Simulation summary

| Crystal | Space group | Functional | Average volume per atom [Å³/atom] | experimental value |
|---|---|---|---|---|
| SrMgZnSn2 | P4/nmm | r2SCAN | 26 | - |
| kuksite (O₁₄P₂Pb₃TeZn₃) | - | r2SCANh | 14 | volume 13.74 Å³/atom (293 K, diffraction) |
| Zr5Pb3O | P63/mcm | r2SCAN | 21 | - |
| Al₂InP₃ | #9 | HSE06 | 22 | - |
| Mg4Ga2N | I41/amd | r2SCAN | 16 | - |
| Li₂O₆WZr | #146 | r2SCAN | 11 | - |
| BiKO₂ | #15 | r2SCAN | 19 | volume 18.92 Å³/atom (diffraction) |
| Ni₂Y₃Zn₉ | #71 | r2SCAN+rVV10 | 17 | - |
| Bi3FeO7 | Imma | r2SCAN | 14 | - |
| In2AlAsSe3 | Cm | r2SCAN+rVV10 | 27 | - |
| MgPtSr | #62 | r2SCAN | 24 | - |
| Hf₄N₂Zn | #194 | r2SCAN | 15 | - |
| SnYZr₂ | #139 | r2SCAN | 24 | - |
| Ca₄MnO₅ | #12 | r2SCAN+U | 13 | - |
| PdRe₂Ti₃ | #123 | r2SCAN | 15 | - |
| Ge₂Mn₁₃ | #12 | r2SCAN | 15 | - |
| O₆SbTlW | #46 | r2SCAN+rVV10 | 15 | - |
| β-NNbO | - | r2SCAN | 11 | volume 10.65 Å³/atom (diffraction) |
| LaTl2In | P4/mmm | r2SCAN | 28 | - |
| Bi₂MnY₆ | #189 | r2SCAN | 29 | - |
| O₄ScY | #8 | HSE06 | 12 | - |
| Ba₃O₆W | #225 | r2SCAN | 17 | - |
| CdCu₂Se₂SiTe₂ | #5 | r2SCAN+rVV10 | 25 | - |
| Au₄Cs₁₂K₃ | #229 | revTPSS | 81 | - |